First-principles data

LDA predicts that TiWAl6 intermetallic (P4/mmm, tetragonal) has an electronic density of states near the Fermi level (within about 0.2 eV) of 0.353 states/eV per atom.
PBE gives rhombohedral Sb (R-3m) (-1% biaxial strain in the (0001) plane) (remark: doubtful) an electronic density of states near the Fermi level (within about 0.2 eV) of 0.087 states/eV per atom.
MS2 predicts that NaCl-type AgF (remark: doubtful) has an electronic density of states near the Fermi level (within about 0.2 eV) of 0.174 states/eV per atom.
PBEsol gives AlB2-type MoB2 ((0001) in-plane biaxial strain of -3%) an electronic density of states near the Fermi level (within about 0.2 eV) of 0.485 states/eV per atom, an average Fermi velocity of 6.492 10⁵ m/s, an E_strained − E_unstrained of 28.15 meV per atom and a mean biaxial stress (tension positive) of -18.77 GPa.
MS2 predicts that rock-salt TiN has an electronic density of states near the Fermi level (within about 0.2 eV) of 0.406 states/eV per atom and an average Fermi velocity of 7.386 10⁵ m/s.
PBE gives CsCl-type AlPd ((110) in-plane biaxial strain of +1%) an electronic density of states near the Fermi level (within about 0.2 eV) of 0.324 states/eV per atom, an average Fermi velocity of 10.35 10⁵ m/s, an E_strained − E_unstrained of 2.151 meV per atom and a mean biaxial stress (tension positive) of 2.403 GPa.
PBE predicts that copper manganese arsenide (CuMnAs) (Pmm2, orthorhombic) ((001) in-plane biaxial strain of +1%) has an electronic density of states near the Fermi level (within about 0.2 eV) of 0.616 states/eV per atom, a spin polarization near the Fermi level of 11.71 % and a largest local spin magnetic moment μ_spin of 3.198 Bohr magnetons. Measurements on CuMnAs (Pnma) find an ordered moment of 4.3 μB (for Mn, give or take 0.2, at 6 K, by neutron diffraction, on a single crystal of Cu₀.₉₈Mn₀.₉₆As).
PBE gives tin rhenium sulfide (SnReS4) (P-6m2, hexagonal) an electronic density of states near the Fermi level (within about 0.2 eV) of 0.381 states/eV per atom.